Computed values

La$_2$BaGe$_2$S$_8$ in Cc by r2SCAN+rVV10 and r2SCAN -> phonon frequency ω of the mode with the highest Raman intensity 358 cm⁻¹, area percentage of the strongest Raman peak 30, scattering efficiency of the strongest Raman line 830 ×10⁻⁹ per cm per sr, differential Raman cross section per unit volume summed over all lines 2800 ×10⁻⁹ per cm per sr, mean ε$_∞$ 5.24
half-Heusler RuNbSb, free holes by HSE06+SOC -> absolute Seebeck coefficient S(T = 600 K) at doping level N = 1e+18 cm⁻³ 706 μV/K, absolute Seebeck coefficient S(T = 600 K) at doping level N = 1e+19 cm⁻³ 508 μV/K, absolute Seebeck coefficient S(T = 600 K) at doping level N = 1e+20 cm⁻³ 312 μV/K, absolute Seebeck coefficient S(T = 600 K) at doping level N = 1e+21 cm⁻³ 136 μV/K
Ti$_2$CaO$_5$ in Pmmn, at T = 300 K by r2SCAN meta-GGA -> median mean free path of heat carriers 12 nm, median group speed of heat-conducting phonon modes 3.1 km/s, median relaxation time of heat-carrying phonons 3.6 ps
rhombohedral NaAsF6 in R-3, holes by r2SCAN+SOC (remark: The holes are so heavy that they may hop rather than move in bands, which the calculation assumes) -> absolute Seebeck coefficient S(T = 300 K) at doping level N = 1e+18 cm⁻³ 934 μV/K, absolute Seebeck coefficient S(T = 300 K) at doping level N = 1e+19 cm⁻³ 736 μV/K, absolute Seebeck coefficient S(T = 300 K) at doping level N = 1e+20 cm⁻³ 537 μV/K, absolute Seebeck coefficient S(T = 300 K) at doping level N = 1e+21 cm⁻³ 340 μV/K
monoclinic iron germanide by r2SCAN meta-GGA -> high-frequency edge of the phonon DOS 306 cm⁻¹, centroid of the phonon DOS 181 cm⁻¹, Debye temp. (from avg. phonon frequency) 348 K, width of the widest forbidden frequency range between phonon bands 0 cm⁻¹, energy of zero-point lattice vibrations 33.7 meV per atom, heat capacity per unit mass at constant volume and 298 K 0.362 J/g·K; vs experiment: FeGe (cubic B20, P213): Debye temperature 390 K (single crystal, calorimetric, low-temperature specific heat)
Sr2Rh4ZnAs3 in P-4m2 by r2SCAN meta-GGA -> electron–phonon coupling constant λ 0.60, share of the total EPC constant due to the three lowest-frequency phonon branches 39 %, SC transition temperature (Tc) 1.9 K, anisotropic superconducting transition temperature 2.1 K, McMillan superconducting critical temperature 2.2 K, superconducting transition temperature from the Allen–Dynes formula 2.2 K
MnTe$_2$O$_5$ in P4$_2$/nbc by r2SCAN+U (remark: without LO-TO splitting) -> highest phonon wavenumber at q = 0 (without LO–TO splitting) 769 cm⁻¹
SrGa$_2$Se$_4$ (strontium selenogallate) in Cccm, free holes by HSE06+SOC -> absolute Seebeck coefficient S(T = 300 K) at doping level N = 1e+18 cm⁻³ 600 μV/K, absolute Seebeck coefficient S(T = 300 K) at doping level N = 1e+19 cm⁻³ 403 μV/K, absolute Seebeck coefficient S(T = 300 K) at doping level N = 1e+20 cm⁻³ 212 μV/K, absolute Seebeck coefficient S(T = 300 K) at doping level N = 1e+21 cm⁻³ 60 μV/K